Computed values

Compound & Symmetry & Case & Theory & Remark & Result & experimental value \\
\hline
Ta & Im-3m & - & DFT (LDA) & - & DOS within ~0.2 eV of E_F 1.324 states/eV per atom; ⟨v_F⟩ 6.114 10⁵ m/s & - \\
Cs2Al2V2O9 & P-1 & - & DFT-r2SCAN & - & maximum local spin moment 0.000 μB & - \\
Sn2Ge3Si7 & P3m1, No. 156 & - & DFT-r2SCAN & - & length of lattice vector a 3.994 angstrom; unit-cell parameter c 19.92 angstrom; mass density 3.933 g/cm³; average nearest-neighbour interatomic distance 2.417 angstrom & - \\
NiIr & R-3m, No. 166 & - & DFT-PBE & - & average volume per atom 13 Å3/atom & - \\
Nb2WCN2 & P3m1, No. 156 & - & SevenNet-0 (machine-learned potential) & - & wavenumber of the lowest-lying optical phonon at the Brillouin zone centre (negative if imaginary) 87.23 cm^-1 & - \\
GeTe & - & isolated sheet & DFT-PBEsol & - & E_vac − E_VBM 4.1 eV & - \\
Ti & Fm-3m, No. 225 & - & EAM (force field) & - & average volume per atom 18 Å3/atom & Ti (P63/mmc): volume 17.64 Å³/atom (diffraction) \\
NbP & I41md & - & DFT-PBEsol & - & length of lattice vector a 3.319 angstrom; unit-cell parameter c 11.29 angstrom; mass density 6.620 g/cm³; average nearest-neighbour interatomic distance 2.518 angstrom; shortest Nb–neighbor distance in the first coordination shell 2.518 angstrom; distance from niobium to the furthest atom in its first coordination sphere 2.523 angstrom & a = 3.34, c = 11.408 Å (β), density 6.5 g/cm³ (tetragonal, 298 K) \\
CsCuCl2 & Cmcm, No. 63 & - & TPSS & - & m_e* 0.36 m0 & - \\
LaLuS3 & P2_1/m, No. 11 & - & revPBE & - & theoretical minimum direct band gap 1.980 eV & - \\
CSiO4 & I41md & -1.2% uniaxial strain along [110] & DFT-r2SCAN & - & hole conductivity effective mass (directional harmonic mean) 1.987 m0; total energy per atom referenced to zero strain 0.499 meV/atom; stress along the uniaxial loading direction (positive for tension) -1.182 GPa & - \\
InN & F-43m, No. 216 & -3% biaxial strain in the (001) plane & GFN1-xTB (tight binding) & - & total energy per atom referenced to zero strain 10.53 meV/atom; mean in-plane normal stress in the tension-positive convention -3.263 GPa & - \\
Mn3AgN & P-4m2, No. 115 & +2% biaxial strain in the (001) plane & vdW-DF-cx & - & magnetic moment 0.0 μ_B/atom & - \\
NbSb2 & C2/m, No. 12 & -1.2% biaxial strain in the (010) plane & SCAN & doubtful & DOS within ~0.2 eV of E_F 0.151 states/eV per atom & - \\
ZrV4N5 & Immm, No. 71 & +2.4% uniaxial strain along [100], other dimensions held & GFN1-xTB (tight binding) & doubtful: it relaxed to a cell whose proportions differ from the given one's by over 8% & total energy per atom referenced to zero strain 5.838 meV/atom; stress along the uniaxial loading direction (positive for tension) 8.012 GPa & - \\
CdSiCS & P3m1, No. 156 & -1.5% uniaxial strain along [0001] & DFT-PBE & - & m_e* 0.32 m0 & - \\
ZrSiO4 & I41/amd & +1.5% biaxial strain in the (100) plane & DFT-PBE & - & hole conductivity effective mass (directional harmonic mean) 2.270 m0 & - \\
ordered Hf0.5Zr0.5SnSe4 & - & isolated sheet & WC & - & hole conductivity effective mass (directional harmonic mean) 0.273 m0 & - \\
NbW2MoS8 & Pmm2 & - & DFT-PBE & - & DOS within ~0.4 eV of E_F 0.229 states/eV per atom & - \\
zircon-type YAsO4 & I4_1/amd, No. 141 & - & HSE06@PBE & - & theoretical energy gap 5.6 eV & - \\
PbHfO3 & P4mm & - & DFT-HSE06 & - & theoretical minimum direct band gap 3.727 eV & PbHfO3 (perovskite, Pbam): band gap 3.4 eV (optical measurement) \\
hafnon (HfSiO4) & - & - & DFT-HSE06 & - & theoretical minimum direct band gap 7.662 eV & - \\
YInN2 & I4/mmm & - & DFT-PBE & doubtful & hole conductivity effective mass (directional harmonic mean) 0.346 m0 & - \\
Ti2MoPt & Fm-3m, No. 225 & - & EAM (force field) & - & wavenumber of the lowest-lying optical phonon at the Brillouin zone centre (negative if imaginary) 154.4 cm^-1 & - \\